{"compound": "Ni3In2Se2", "space_group": "R-3m", "system": "-1.5% biaxial strain in the (11-20) plane", "method": "PET-OMAD-S (machine-learned potential)", "V/N [Å³/atom]": 16}
{"compound": "rock-salt InN", "space_group": "Fm-3m", "method": "MS-B86bl", "V/N [Å³/atom]": 13, "measured": "InN (P63mc): volume 15.39 Å³/atom (diffraction)"}
{"compound": "chalcopyrite MgSiSb2", "method": "HSE06 hybrid DFT", "V/N [Å³/atom]": 30}
{"compound": "tetragonal LaAg4Si2", "space_group": "I4/mmm, tetragonal", "method": "r2SCAN meta-GGA", "V/N [Å³/atom]": 19}
{"compound": "chalcopyrite cadmium germanium phosphide", "system": "(001) biaxial strain, ε = +0.5%", "method": "DFT (PBEsol)", "V/N [Å³/atom]": 22, "measured": "unstrained CdGeP2 (I-42d): volume 22.15 Å³/atom (diffraction)"}
{"compound": "Lu4CS3", "space_group": "I4/mmm", "method": "N12", "V/N [Å³/atom]": 18}
{"compound": "Sr3SSe2", "space_group": "P-3m1", "method": "DFT (PBEsol)", "V/N [Å³/atom]": 29}
{"compound": "orthorhombic Ga3NP2", "space_group": "Imm2, orthorhombic", "system": "(001) biaxial strain, ε = -0.8%", "method": "r2SCAN meta-GGA", "V/N [Å³/atom]": 17}
{"compound": "Ga4Al2PSb5", "space_group": "P3m1", "method": "SCAN", "V/N [Å³/atom]": 27}
{"compound": "orthorhombic ordered SnS0.25Se0.5Te0.25", "space_group": "Pmm2, orthorhombic", "method": "rev-vdW-DF2", "V/N [Å³/atom]": 29}
{"compound": "Z-phase TaCrN", "system": "(100) biaxial strain, ε = +1%", "method": "r2SCAN meta-GGA", "V/N [Å³/atom]": 11}
{"compound": "CaPbF6", "space_group": "Fm-3m", "system": "at 6 GPa", "method": "DFT (PBEsol)", "V/N [Å³/atom]": 18}